Computed values

LiLuSTe [P3m1, No. 156]
functional: rSCAN
volume: 26 Å³/atom

AgPbAsO₄ [P1̄, No. 2]
functional: PBEsol
volume: 15 Å³/atom

SrGaTlS₄ [P4/nbm, No. 125]
functional: r2SCAN+D3(BJ)-ATM+SOC
volume: 25 Å³/atom

K₂InCl₅ [C2, No. 5]
functional: r2SCAN
volume: 35 Å³/atom

Ru2CuAl [Pmmm]
functional: MACE-MPA-0 (machine-learned potential)
volume: 13 Å³/atom

Zn₂OCl₂ [P3̄m1, No. 164]
functional: SevenNet-0+D3(BJ) (machine-learned potential)
volume: 16 Å³/atom

ZrNbSe₄ [I4̄m2, No. 119], -1.5% strain applied along the [001] axis
functional: LDA
volume: 22 Å³/atom

K3Zn2F7 [I4/mmm], +0.8% biaxial strain in the (100) plane
functional: PET-MAD-S 1.6 (machine-learned potential)
volume: 15 Å³/atom
experiment: unstrained K3Zn2F7 (I4/mmm): volume = 14.54 Å³/atom (diffraction)

LuAl3O6 [R3]
functional: r2SCAN+D3(BJ)-ATM
volume: 9 Å³/atom

RbLuO₂ [P6₃/mmc, No. 194]
functional: PBEsol
volume: 16 Å³/atom
experiment: RbLuO2 (R-3m): volume = 15.98 Å³/atom (diffraction)

W₂PtNi [Pmm2, No. 25]
functional: r2SCAN
volume: 14 Å³/atom

YZrAs [I4/mmm, No. 139]
functional: PBEsol
volume: 21 Å³/atom